First-principles data

Formula, Symmetry, Theory, Volume [Å³/atom], observed
AgCu4, I4/m, DFT (r2SCAN), 13, -
Cd4TeSe3, Pmm2, DFT (r2SCAN), 30, -
Bi3In3S8, R-3m, r2SCAN+rVV10, 26, -
Bi3CuZr5, P6_3/mcm, DFT (r2SCAN), 22, "volume = 22.81 Å³/atom (293 K, diffraction)"
ordered Cd0.5Zn0.5Te0.25Se0.75, C2, HSE06+D3, 26, -
Sc5Sb4Se, Immm, DFT (r2SCAN), 24, -
ordered Mg0.25Cd0.75S, P-43m, DFT (r2SCAN), 25, -
Rh8PdSr7Te8O48, C2, DFT (r2SCAN), 14, -
WYO4, Cmmm, DFT (r2SCAN), 13, -
Ni5S8, F-43m, DFT (r2SCAN), 16, -
SnCdCu2Se2S2, C2, DFT (r2SCAN), 23, -
MoAlB MAB phase, Cmcm, DFT (r2SCAN), 12, volume = 11.61 Å³/atom (diffraction)
PdSeO3, P2_1/m, optB86b-vdW, 15, "volume = 15.14 Å³/atom (193 K, diffraction)"
MnCd8Ge7P16, I-4, r2SCANh, 22, -
WSc2O6, P4_2/mnm, DFT (r2SCAN), 12, -
Al2Te5, I4/m, r2SCAN+rVV10, 32, -
Al5Ni2Ta, I4/mmm, DFT (r2SCAN), 14, -
Cu3ZrSe3, R-3, r2SCAN+rVV10, 18, -
Rh4Mg3As, Im-3m, DFT (r2SCAN), 14, -
Cu15AgBa16O24, Cm, r2SCANh, 21, -
MoAl6Sr4O16, I-4m2, DFT (r2SCAN), 16, -
Bi4InSe5S2, C2/m, r2SCAN+rVV10, 27, -
InZr8, I4/mmm, r2SCAN+rVV10, 23, -
Bi3Pt2Sb, P2_1, r2SCAN+rVV10, 25, -